Hf1 Nb2 Ta2 in R$\bar{3}$m, rhombohedral | r²SCAN | mean atomic volume: 19 A^3/atom
Cr4 Nb1 Sc1 in F$\bar{4}$3m, cubic | r²SCAN | mean atomic volume: 15 A^3/atom
Er3 Ga2 in I4/mcm, tetragonal | r²SCAN | mean atomic volume: 24 A^3/atom
C$_{15}$H$_{18}$O$_2$ in P$\bar{1}$, triclinic | r²SCAN+rVV10 | mean atomic volume: 9 A^3/atom
B1 O8 Pb4 V1 in P2$_1$/c, monoclinic | r²SCAN | mean atomic volume: 16 A^3/atom
Ba2PdSn in R3m | r²SCAN+rVV10 | mean atomic volume: 42 A^3/atom
C$_6$H$_6$S$_6$ in P2$_1$/c, monoclinic | r²SCAN+rVV10 | mean atomic volume: 13 A^3/atom [measured: volume = 14.51 Å³/atom (293 K, diffraction)]
Fe4 Ti1 Y1 in F$\bar{4}$3m, cubic | r²SCAN | mean atomic volume: 15 A^3/atom
Ag1 Br12 Sn3 Tl4 in Im$\bar{3}$m, cubic | r²SCAN+rVV10 | mean atomic volume: 35 A^3/atom
Ac1 As1 Ir1 O1 in P4/nmm, tetragonal | r²SCAN | mean atomic volume: 19 A^3/atom
Ce3 Ga1 Mg2 Pt3 in Amm2, orthorhombic | r²SCAN | mean atomic volume: 22 A^3/atom
Al1 Cu2 Ti2 in P4$_2$/mnm, tetragonal | r²SCAN | mean atomic volume: 14 A^3/atom